First-principles data

1. tetragonal CdSiN2 (I-42d), (001)-plane biaxial strain: +2.4%, cell clamped out of plane: PBEsol (remark: without LO-TO splitting) top optical phonon 851 cm-1
2. rhombohedral thorium nitride fluoride (R-3m): SevenNet-0 (machine-learned potential) (remark: without LO-TO splitting) top optical phonon 531 cm-1
3. Cd4LaY (F-43m): PET-OMAD-S (machine-learned potential) (remark: without LO-TO splitting) top optical phonon 182 cm-1
4. TaNbAsP (Pc): PET-OMAD-S (machine-learned potential) (remark: without LO-TO splitting) top optical phonon 366 cm-1
5. tetragonal Ag2GaAlSe4 (I-4): PET-OMat-S+D3(BJ) (machine-learned potential) (remark: without LO-TO splitting) top optical phonon 351 cm-1
6. orthorhombic MgRuSn (Pmmm), lattice fixed to that of MgRuGa: r2SCAN (remark: without LO-TO splitting) top optical phonon 373 cm-1
7. orthorhombic Al3Ga2PAs4 (Imm2), pressure: 2 GPa: PBEsol (remark: without LO-TO splitting) top optical phonon 427 cm-1
8. hexagonal ScRh3B2 (P6/mmm): r2SCAN (remark: without LO-TO splitting) top optical phonon 637 cm-1
9. RbKS5 (Cm): r2SCAN (remark: without LO-TO splitting) top optical phonon 496 cm-1
10. tetragonal ZnPb2HgS4 (P-42m): PBEsol (remark: without LO-TO splitting) top optical phonon 282 cm-1
11. Ti2PtNiGe2 (R3m): SevenNet-l3i5 (machine-learned potential) (remark: without LO-TO splitting) top optical phonon 318 cm-1
12. Ga5In3N8 (P3m1): PET-OMAD-S (machine-learned potential) (remark: without LO-TO splitting) top optical phonon 685 cm-1
13. rhombohedral MgCd3S4 (R3m), (10-10)-plane biaxial strain: -4.5%, cell clamped out of plane: r2SCAN (remark: without LO-TO splitting) top optical phonon 410 cm-1
14. tetragonal V2NbNi (P4/mmm): PBEsol (remark: without LO-TO splitting) top optical phonon 254 cm-1
15. cubic Li3Ga (Fm-3m), pressure: 3 GPa: LDA (remark: without LO-TO splitting) top optical phonon 439 cm-1
16. In5Ga2N7 (I-4m2): PBEsol (remark: without LO-TO splitting) top optical phonon 610 cm-1
17. cubic Fe3Ge (Pm-3m), +1.6% isotropic strain within the (001) plane: r2SCAN (remark: without LO-TO splitting) top optical phonon 299 cm-1
18. orthorhombic Ca2SiAl (Cmcm): HSE06 (remark: without LO-TO splitting) top optical phonon 341 cm-1
19. monoclinic TaPt5 (C2/m), (001)-plane biaxial strain: +3%, cell clamped out of plane: MACE-MPA-0 (machine-learned potential) (remark: without LO-TO splitting) top optical phonon 141 cm-1
20. orthorhombic La2NiZn (Amm2), pressure: 4.5 GPa: r2SCAN (remark: without LO-TO splitting) top optical phonon 191 cm-1
21. tetragonal TiIrRhAl (I-4m2): PBEsol (remark: without LO-TO splitting) top optical phonon 336 cm-1
22. hexagonal silver chloride (P6_3mc): WC (remark: without LO-TO splitting) top optical phonon 211 cm-1; vs lab value: AgCl (Fm-3m): highest zone-centre phonon = 105 cm⁻¹ (290 K, far-infrared reflection)
23. tetragonal Ag2CdPbTe4 (I-42m): SevenNet-l3i5 (machine-learned potential) (remark: without LO-TO splitting) top optical phonon 138 cm-1
24. rhombohedral Rb3LaCl6 (R-3): WC (remark: without LO-TO splitting) top optical phonon 252 cm-1